With PET-OMAD-S (machine-learned potential), we obtain for cubic TiAu$_2$Al (Fm$\bar{3}$m) (remark: without LO-TO splitting) a top zone-centre optical mode of 227 1/cm. With r2SCAN meta-GGA, we obtain for trigonal MgCd$_2$S$_3$ (P$\bar{3}$m1) (under biaxial strain of +4.5% in the (0001) plane) (remark: without LO-TO splitting) a top zone-centre optical mode of 294 1/cm. With r2SCAN meta-GGA, we obtain for Ag2AuTlTiS4 (P-42m) (remark: without LO-TO splitting) a top zone-centre optical mode of 391 1/cm. Calculations on tetragonal ordered InP$_{0.2}$Sb$_{0.8}$ (I$\bar{4}$) with DFT (PBEsol) (remark: without LO-TO splitting) yield a top zone-centre optical mode of 294 1/cm. With LC-ωPBE, we obtain for monoclinic ZnMoO$_4$ (P2/c) (uniaxial strain ε = +1.5% along [001]) (remark: without LO-TO splitting) a top zone-centre optical mode of 965 1/cm. In experiments on unstrained ZnMoO4 (P2/c), the highest zone-centre phonon is 878 cm⁻¹ (powder, FT-Raman). With Stillinger-Weber (force field), we obtain for tetragonal ordered CdS$_{0.5}$Se$_{0.5}$ (I$\bar{4}$2d) (remark: without LO-TO splitting) a top zone-centre optical mode of 365 1/cm. With DFT (PBEsol), we obtain for tetragonal AlYSn$_2$ (I4/mmm) (remark: without LO-TO splitting) a top zone-centre optical mode of 228 1/cm. With r2SCAN meta-GGA, we obtain for tetragonal HfZr$_3$Nb$_4$N$_4$ (I4mm) (remark: without LO-TO splitting) a top zone-centre optical mode of 550 1/cm. With WC, we obtain for cubic InRhPdZn (F$\bar{4}$3m) (remark: without LO-TO splitting) a top zone-centre optical mode of 196 1/cm. Calculations on trigonal NbTa$_3$CN$_3$ (P3m1) with PET-OMat-S (machine-learned potential) (remark: without LO-TO splitting) yield a top zone-centre optical mode of 671 1/cm. Calculations on Cu2ZrBi2 (P-3m1) with DFT (PBEsol) (remark: without LO-TO splitting) yield a top zone-centre optical mode of 207 1/cm. With r2SCAN meta-GGA, we obtain for monoclinic In$_2$GaAlP$_4$ (Pm) (remark: without LO-TO splitting) a top zone-centre optical mode of 422 1/cm.